{"compound": "CuCNS", "space_group": "P63mc", "system": "Re substituting for Cu, 1 in 8", "method": "r2SCAN+D3(BJ)", "remark": "doubtful", "calculated largest energy gap near the Fermi level [eV]": 0.730, "experimental value": "undoped CuCNS (P63mc): band gap = 3.6 eV"}
{"compound": "SiP", "space_group": "P-3m1", "system": "Ge at the Si position (GeSi), sublattice concentration 1/18", "method": "HISS", "calculated largest energy gap near the Fermi level [eV]": 1.189, "calculated HOMO-LUMO energy gap ΔEHL [eV]": 1.189, "experimental value": "undoped SiP (Cmc21): band gap = 1.71 eV"}
{"compound": "Hf2Pt2InSb", "space_group": "Fdd2", "method": "HSE06", "calculated largest energy gap near the Fermi level [eV]": 1.188, "calculated HOMO-LUMO energy gap ΔEHL [eV]": 1.188}
{"compound": "CsRbSn2O3", "space_group": "R-3m", "method": "r2SCAN+D3(BJ)", "calculated largest energy gap near the Fermi level [eV]": 1.340, "calculated HOMO-LUMO energy gap ΔEHL [eV]": 1.340}
{"compound": "hexagonal GeSb4Te7", "space_group": "P-3m1", "method": "HSE06", "calculated largest energy gap near the Fermi level [eV]": 0.541, "calculated HOMO-LUMO energy gap ΔEHL [eV]": 0.541, "experimental value": "GeSb4Te7 (amorphous): optical gap = 0.5 eV (film, optical transmission)"}
{"compound": "Cs3CdH5", "space_group": "I4/mcm", "system": "Ga at the Cd position (GaCd), sublattice concentration 1/4", "method": "r2SCAN+rVV10", "calculated largest energy gap near the Fermi level [eV]": 2.704, "calculated HOMO-LUMO energy gap ΔEHL [eV]": 0.000}
{"compound": "Ga2Al2AsSb3", "space_group": "Pm", "method": "HSE06", "calculated largest energy gap near the Fermi level [eV]": 1.060, "calculated HOMO-LUMO energy gap ΔEHL [eV]": 1.060}
{"compound": "high-pressure hexagonal Li2CO3", "system": "neutral O self-interstitial (O_i), calculated in a cell of 36 atoms", "method": "r2SCAN", "calculated largest energy gap near the Fermi level [eV]": 4.549, "calculated HOMO-LUMO energy gap ΔEHL [eV]": 4.549, "experimental value": "undoped Li2CO3 (C2/c): optical gap = 7.5 eV (roughly, between 7.1 and 7.6 eV by the onset's assumed shape, at 295 K, by reflection electron energy loss spectroscopy)"}
{"compound": "α-Si3N4", "method": "r2SCAN", "calculated largest energy gap near the Fermi level [eV]": 5.340, "calculated HOMO-LUMO energy gap ΔEHL [eV]": 5.340, "experimental value": "optical gap = 5.6 eV (powder, diffuse reflectance edge)"}
{"compound": "Mg3Zn4O7", "space_group": "C2/m", "system": "neutral O monovacancy (VO) (next to 6 Zn), calculated in a cell of 28 atoms", "method": "r2SCAN", "calculated largest energy gap near the Fermi level [eV]": 1.861, "calculated HOMO-LUMO energy gap ΔEHL [eV]": 1.861}
{"compound": "SrCu2GeSe4", "space_group": "Ama2", "method": "r2SCAN+rVV10", "calculated largest energy gap near the Fermi level [eV]": 0.914, "calculated HOMO-LUMO energy gap ΔEHL [eV]": 0.914}
{"compound": "8H-SiC", "method": "TM", "calculated largest energy gap near the Fermi level [eV]": 1.704, "calculated HOMO-LUMO energy gap ΔEHL [eV]": 1.704, "experimental value": "band gap = 2.86 eV (8H, indirect, exciton gap)"}
{"compound": "Ca3Lu4O9", "space_group": "R3", "system": "S substituting for O (site 3 of 3), 3.7% S", "method": "DD-RSH-CAM+SOC", "calculated largest energy gap near the Fermi level [eV]": 6.061, "calculated HOMO-LUMO energy gap ΔEHL [eV]": 6.061}
{"compound": "Ge4SSe3", "space_group": "Pc", "system": "neutral Ge monovacancy (VGe) (site 4 of 4), calculated in a cell of 32 atoms", "method": "DD-RSH-CAM", "calculated largest energy gap near the Fermi level [eV]": 0.801, "calculated HOMO-LUMO energy gap ΔEHL [eV]": 0.581, "experimental value": "GeS0.25Se0.75 (alloy, Pnma): band gap = 1.27 eV (nanostructure, diffuse reflectance)"}
{"compound": "Mg2Cd4Se3Te3", "space_group": "Cm", "system": "Sb at the Mg position (SbMg) (next to 3 Se and 1 Te), sublattice concentration 1/6", "method": "r2SCAN", "calculated largest energy gap near the Fermi level [eV]": 0.868, "calculated HOMO-LUMO energy gap ΔEHL [eV]": 0.420}
{"compound": "ZrSHCl", "space_group": "R3m", "system": "neutral Cl interstitial, 28-atom cell", "method": "DD-RSH-CAM", "calculated largest energy gap near the Fermi level [eV]": 2.791, "calculated HOMO-LUMO energy gap ΔEHL [eV]": 0.000}
{"compound": "SrSnF6", "space_group": "P312", "method": "HSEsol", "calculated largest energy gap near the Fermi level [eV]": 7.974, "calculated HOMO-LUMO energy gap ΔEHL [eV]": 7.974}
{"compound": "InGaAl4P6", "space_group": "P3m1", "system": "neutral In-on-P antisite (site 5 of 6), 36-atom cell", "method": "HSEsol", "remark": "doubtful: the moment doesn't fit the electron count, so bands are partly filled on this k-mesh", "calculated largest energy gap near the Fermi level [eV]": 0.555, "calculated HOMO-LUMO energy gap ΔEHL [eV]": 0.000, "total spin magnetic moment of the cell [μ_B]": 1, "largest atomic spin magnetic moment [μ_B]": 0.185}
{"compound": "CaY2Se4", "space_group": "P2/m", "system": "I substituting for Se (5-fold site), 1 in 16", "method": "PBEsol", "calculated largest energy gap near the Fermi level [eV]": 1.078, "calculated HOMO-LUMO energy gap ΔEHL [eV]": 0.000}
{"compound": "K2PtAs2", "space_group": "C2/c", "system": "neutral As monovacancy (VAs), calculated in a cell of 30 atoms", "method": "HSE06", "calculated largest energy gap near the Fermi level [eV]": 0.267, "calculated HOMO-LUMO energy gap ΔEHL [eV]": 0.000}
{"compound": "La3SeO3", "space_group": "R-3", "method": "PBEsol", "calculated largest energy gap near the Fermi level [eV]": 2.279, "calculated HOMO-LUMO energy gap ΔEHL [eV]": 0.060}
{"compound": "ZnSiO3", "space_group": "Ibam", "method": "DSH", "calculated largest energy gap near the Fermi level [eV]": 8.003, "calculated HOMO-LUMO energy gap ΔEHL [eV]": 8.003}
{"compound": "tetragonal SrTiO3", "system": "neutral Sr antisite on the Ti site (SrTi), calculated in a cell of 40 atoms", "method": "PBEsol", "calculated largest energy gap near the Fermi level [eV]": 1.473, "calculated HOMO-LUMO energy gap ΔEHL [eV]": 0.534, "experimental value": "undoped SrTiO3 (perovskite, I4/mcm): band gap = 3.22 eV (single crystal, 8 K, photoluminescence)"}
{"compound": "3R-MoS2", "space_group": "R3m", "system": "As substituting for S (site 1 of 2), 5.56% As", "method": "r2SCAN+D3(BJ)", "calculated largest energy gap near the Fermi level [eV]": 0.746, "calculated HOMO-LUMO energy gap ΔEHL [eV]": 0.000}